DFT results

TASK run on Ga4N3P (space group Pm), on the lattice of Al4N3P finished: calculated band gap = 0.6 eV
r²SCAN run on AlTi4O2S (space group P-6m2, No. 187) finished: calculated band gap = 0.0 eV
PBEsol run on Al2GaBSb4 (space group Pm, No. 6) finished: volume = 26 Å^3/atom
MS2 run on Hg6Se4TeS (space group Cm) (remark: doubtful: it includes the strain energy of another functional's geometry) finished: ΔE_f = -0.2 eV per atom
LDA run on PdSe2 (space group P21/c), -2% biaxial strain in the (001) plane finished: lowest optical-branch frequency at the BZ center (negative for an imaginary mode) = 51.40 1/cm
PBEsol run on GaVZr2N (space group Cmc21, No. 36) finished: ΔE_f = -1.0 eV per atom
PBEsol run on Cd2SnPbGe2P2As2 (space group P1), +1.6% biaxial strain in the (100) plane (remark: without LO-TO splitting) finished: top zone-centre optical mode = 318 1/cm
PBEsol run on CdHg4Se4Te (space group Imm2) finished: compression modulus = 49 GPa
HSE06 run on IrCoHf2La (space group Cmcm, No. 63) finished: ΔE_f = -0.4 eV per atom
r²SCAN+rVV10 run on VHfS4 (space group P-6m2) (remark: doubtful: it includes the strain energy of another functional's geometry) finished: ΔE_f = -1.3 eV per atom
HSE06 run on tetragonal YSi2 finished: volume = 19 Å^3/atom [experiment: YSi2 (P6/mmm): volume 17.71 Å³/atom (diffraction)]
SevenNet-0 (machine-learned potential) run on Sr4SiGeO8 (space group F222, No. 22) finished: compression modulus = 80 GPa
PBEsol+DMFT run on Al3AgPtRu (space group Amm2, No. 38) finished: maximum long-time d-shell magnetic moment in the paramagnetic phase = 0.158 μ_B, maximum equal-time d-shell moment = 1.397 μ_B, quasiparticle mass enhancement = 1.117
PBEsol run on TaVCN (space group P31m, No. 157) finished: elastic stiffness coefficient c33 = 616.8 GPa, elastic stiffness coefficient c44 = 132.6 GPa, Hill-averaged Poisson ratio = 0.296, polycrystalline longitudinal elastic wave velocity v_l = 6.771 km/s, v_t (polycrystal) = 3.647 km/s, Θ_D (elastic) = 553.9 K
HISS run on NaBHfO4 (space group I-4, No. 82) finished: lowest optical-branch frequency at the BZ center (negative for an imaginary mode) = 131.7 1/cm
r²SCAN run on AlRu2Si (space group Fm-3m, No. 225), uniaxially strained by +0.5% along [110] (remark: without LO-TO splitting) finished: top zone-centre optical mode = 357 1/cm
PBEsol run on Be2Cd2SSe3 (space group Amm2, No. 38) finished: static dielectric constant = 10
HSE06 run on GaAuMg2Se4 (space group I-42m, No. 121), under 8 GPa finished: volumetric change = -10.69 %
GFN1-xTB (tight binding) run on Al4Ga3As7 (space group I-4m2, No. 119) finished: volume = 23 Å^3/atom
TM run on Ti2RuSi2 (space group Immm), +0.8% biaxial strain in the (001) plane finished: average DOS within approximately ±0.2 eV of the Fermi level = 0.680 states/eV per atom, ΔE vs. the undeformed cell = 2.464 meV atom⁻¹, ⟨σ_∥⟩ (tension positive) = 3.584 GPa
PBEsol run on YSc6GaN8 (space group Cmmm) finished: lowest optical-branch frequency at the BZ center (negative for an imaginary mode) = 75.38 1/cm
SevenNet-l3i5 (machine-learned potential) run on Rb3CsSe2 (space group P-4m2, No. 115) finished: Voigt–Reuss–Hill shear modulus = 5.40 GPa, aggregate Young's modulus Y (VRH) = 14.23 GPa, elastic stiffness coefficient c11 = 19.91 GPa, elastic stiffness coefficient c12 = 11.28 GPa, elastic stiffness coefficient c13 = 7.80 GPa, elastic stiffness coefficient c33 = 23.37 GPa
PBEsol run on AgCsC2 (space group P42/mmc, No. 131) finished: ΔE_f = 0.4 eV per atom
PBEsol run on AlIn2YN4 (space group Cmmm, No. 65) finished: volume = 12 Å^3/atom